Simulation summary

[GGA-PBEsol] triclinic In4AlGa3P4As4 (space group P1): formation energy = -0.27 eV/atom
[GGA-PBE] monoclinic Y3ScGaInN6 (space group Cm) (remark: doubtful: it includes the strain energy of another functional's geometry): formation energy = -1.06 eV/atom
[GGA-PBEsol] AlB3N3P (space group Cm): formation energy = -0.71 eV/atom
[GGA-PBE] tetragonal Ba2ZrTiO6 (space group P4/mmm): formation energy = -3.21 eV/atom
[SCAN] Hf2Sn2Se5S3, sheet (remark: doubtful: it includes the strain energy of another functional's geometry): formation energy = -0.92 eV/atom
[GGA-PBE] HfNbN2 (space group C2/m): formation energy = -1.35 eV/atom
[PET-OMat-S (machine-learned potential)] rhombohedral CaCl2 (calcium chloride) (space group R-3m) (remark: doubtful: it includes the strain energy of another functional's geometry): formation energy = -2.57 eV/atom; vs experiment: CaCl2 (Pnnm): formation enthalpy = -795.7 kJ/mol (298 K, experimental value from the JANAF tables)
[GGA-PBEsol] HfTi2N3 (space group P-3m1): formation energy = -1.88 eV/atom
[GGA-PBEsol] tetragonal Hf2ZrTi4N7 (space group I4mm): formation energy = -1.93 eV/atom
[MACE-MPA-0 (machine-learned potential)] orthorhombic Pt3SiGe (space group Cmcm): formation energy = -0.57 eV/atom
[PET-OMAD-S (machine-learned potential)] rhombohedral HfTi4N5 (space group R-3m): formation energy = -1.94 eV/atom
[LDA] rhombohedral SbVC2 (space group R3m), sheet, 1 layer (remark: doubtful: it includes the strain energy of another functional's geometry): formation energy = 0.94 eV/atom
[r²SCAN] YLuSi2O7 (space group C2) (remark: doubtful: it includes the strain energy of another functional's geometry): formation energy = -3.53 eV/atom
[PET-OMat-S (machine-learned potential)] Al4AsP2Sb (space group Cm): formation energy = -0.43 eV/atom
[r²SCAN] trigonal Rb2PdC2 (space group P-3m1): formation energy = -0.10 eV/atom
[GGA-PBEsol] tetragonal FePt2Ni3 (space group P4/mmm): formation energy = -0.06 eV/atom
[rSCAN] monoclinic In4BP5 (space group Cm) (remark: doubtful: it includes the strain energy of another functional's geometry): formation energy = -0.21 eV/atom
[optB88-vdW] orthorhombic Mg6Zn2Te7Se (space group Imm2) (remark: doubtful: it includes the strain energy of another functional's geometry): formation energy = -0.70 eV/atom
[SevenNet-l3i5 (machine-learned potential)] monoclinic Na4SiGeSO5 (space group Cm): formation energy = -1.81 eV/atom
[GGA-PBE] orthorhombic VCoSi (space group Pnma) (remark: doubtful: it includes the strain energy of another functional's geometry): formation energy = -0.59 eV/atom
[vdW-DF-cx] orthorhombic Fe4Pt5Ni7 (space group Cmm2) (remark: doubtful: it includes the strain energy of another functional's geometry): formation energy = -0.14 eV/atom
[GGA-PBEsol] rhombohedral AlScO3 (space group R32): formation energy = -3.32 eV/atom
[GGA-PBE] tetragonal MgZn2HgTe4 (space group I-42m) (remark: doubtful: it includes the strain energy of another functional's geometry): formation energy = -0.46 eV/atom
[rev-vdW-DF2] monoclinic HfTiSe2Te2 (space group Pm): formation energy = -1.00 eV/atom
[WC] hexagonal YH3O3 (space group P63/m) (remark: doubtful: it includes the strain energy of another functional's geometry): formation energy = -2.11 eV/atom; vs experiment: formation enthalpy = -339.5 kcal/mol (298 K)
[LDA] tetradymite-type Sb2SeTe2 (remark: doubtful: it includes the strain energy of another functional's geometry): formation energy = -0.18 eV/atom
[PET-OMat-S (machine-learned potential)] α-titanium(III) chloride (remark: doubtful: it includes the strain energy of another functional's geometry): formation energy = -1.79 eV/atom; vs experiment: formation enthalpy = -714.2 kJ/mol (D0_5, 298 K)
[LDA] TiMo3Te8 (space group Pm) (remark: doubtful: it includes the strain energy of another functional's geometry): formation energy = -0.30 eV/atom
[PET-MAD-S 1.6+D3(BJ) (machine-learned potential)] trigonal InAl4GaAs6 (space group P3m1): formation energy = -0.51 eV/atom
[GGA-PBEsol] orthorhombic CdZnO2 (space group Cmmm): formation energy = -1.22 eV/atom
[AM05] monoclinic YAl5N6 (space group C2/m) (remark: doubtful: it includes the strain energy of another functional's geometry): formation energy = -1.19 eV/atom
[r2SCAN+rVV10] rhombohedral K3NbSe4 (space group R3c) (remark: doubtful: it includes the strain energy of another functional's geometry): formation energy = -1.29 eV/atom